Computed values

We ran BEEF-vdW on a two-dimensional structure of RhPoBr in C2/m, #12 (1 ML) and found that its E_form is -0.36 eV per atom. We ran r2SCAN+SOC on the (100) face of Au7Pd5 in C2/m, #12 (12.8 Å thick) and found that its density of states within about 0.2 eV of the Fermi energy is 0.530 states/eV per atom. We ran DFT (r2SCAN) on Sc4AsTeSe3 in Cm and found that its shear sound speed (polycrystalline) is 2.983 km s⁻¹ and its elastic Debye temperature θ_D is 342.7 K. When zinc cyanamide (ZnCN2) in I-42d, #122 is calculated with DFT (r2SCAN), the volume is 13.1 A^3/atom. When it is measured, the volume is 13.16 Å³/atom (293 K, diffraction).